Calculated properties

At the PBEsol level, Ta$_{3}$AsP$_{2}$ in P$\bar{6}$m2 shows a volume of 16.0 Å³ per atom. At the r2SCAN level, BaEu$_{4}$La in P4/mmm shows a volume of 45.7 Å³ per atom. According to HSE06, CaAgI$_{2}$Br in C2 has a volume of 34.6 Å³ per atom. According to r2SCAN, CdGa$_{4}$Bi$_{4}$Se in R3m has a volume of 31.4 Å³ per atom. At the LDA level, CaTlO$_{6}$Cl in P312 shows a volume of 12.3 Å³ per atom. According to HSE06, ZnHfO$_{3}$ in R3c has a volume of 11.6 Å³ per atom. According to LDA, In$_{4}$BiSb$_{3}$ in P$\bar{4}$3m has a volume of 34.5 Å³ per atom. According to r2SCAN, Al7As4Sb3 in R3m has a volume of 25.6 Å³ per atom. According to TM, Ti$_{2}$N in P6$_{3}$/mmc has a volume of 12.5 Å³ per atom. As measured, Ti2N (I41/amd) has a volume of 12.58 Å³/atom (diffraction). According to rigid-ion Morse (force field), Ca$_{2}$TiO$_{4}$ in I4/mmm has a volume of 12.4 Å³ per atom. According to r2SCAN, RuRh in I41/amd has a volume of 13.6 Å³ per atom. At the AM05 level, Ti3Sn in P4/mmm shows a volume of 17.3 Å³ per atom.